At the PET-MAD-S 1.6 (machine-learned potential) level, ordered Ge0.625Si0.375 (space group P3m1) (under 2 GPa) shows a lowest ω_opt(Γ) (< 0 if imaginary) of 55.55 cm-1. At the DFT (PBE) level, GeZn5O6 (space group P3m1) shows an E_form of -1.29 eV/atom. At the GW (G₀W₀@PBE) level, InAlN2 (space group P3m1) (+1.5% biaxial strain in the (0001) plane) shows a calculated lowest direct bandgap of 1.537 eV. Experimentally, Al0.5In0.5N (alloy, wurtzite, P63mc) has an optical gap of 2.56 eV (film, sputtered on sapphire, degenerate n-type 10^20-10^21 cm-3, Burstein-Moss shifted). According to SevenNet-0 (machine-learned potential), CoSi2 (space group Cmce) has an E_form of -0.42 eV/atom. When CoSi2 (Fm-3m) is measured, the formation enthalpy is -24.6 kcal/mol (298 K). At the DFT-LDA level, h-FeYO3 (space group P63/mmc) (biaxially strained by +3% in the (0001) plane) (remark: not the ground state) shows a total magnetic moment per atom of 0.67 μ_B/atom. According to r2SCAN meta-GGA, PbPd2Y2 (space group P4/mbm) (-0.5% uniaxial strain parallel to [001]) has a cell parameter a of 7.797 Å, a cell parameter along the c axis of 3.695 Å, a volumetric mass density of 8.839 g cm⁻³, an average nearest-neighbour interatomic distance of 2.873 Å, a smallest first-neighbour distance of palladium of 2.748 Å and a longest Pd–neighbour distance in the first coordination sphere of 3.084 Å. Measurements on unstrained PbPd2Y2 (P4/mbm) find a = 7.726, c = 3.678 Å (diffraction). At the DFT (PBE) level, 8H-ZnS (space group P63mc) shows a calculated energy band gap of 2.03 eV. In the lab, it shows a band gap of 3.83 eV (8H). At the PET-MAD-S 1.6 (machine-learned potential) level, La3Sn7 (space group Cmmm) shows an E_form of -0.70 eV/atom. According to DFT (PBE), Sn3Ga (space group Fm-3m) has a volume of 25.8 Å3/atom. According to PBE+D3(BJ), Hf4S6TeSe (space group Pm) has a volume of 23.5 Å3/atom. According to SevenNet-0 (machine-learned potential), GaInSc2O6 (space group R3) has an E_form of -2.62 eV/atom. According to DFT (PBE), hexagonal perovskite MgCsCl3 (biaxially strained by -3% in the (0001) plane) (remark: without LO-TO splitting) has a maximum zone-center phonon frequency (no LO-TO splitting) of 365 cm-1. At the DFT (PBE) level, PtHfSe2Te2 (space group P2/m) (under 1 GPa) shows a DOS within ~0.2 eV of EF of 0.238 states/eV per atom. At the HSE06@PBE level, alpha-Si3N4 shows a calculated lowest direct bandgap of 6.194 eV. Experimentally, Si3N4 (P31c) has an optical gap of 5.6 eV (powder, diffuse reflectance edge). According to DFT (PBEsol), KNbO3 (space group P4mm) (-2.25% uniaxial strain along [110]) (remark: doubtful) has a me* of 0.39 m₀. According to LDA+U, TiZrPb2O6 (space group Pmm2) has a me* of 0.30 m₀.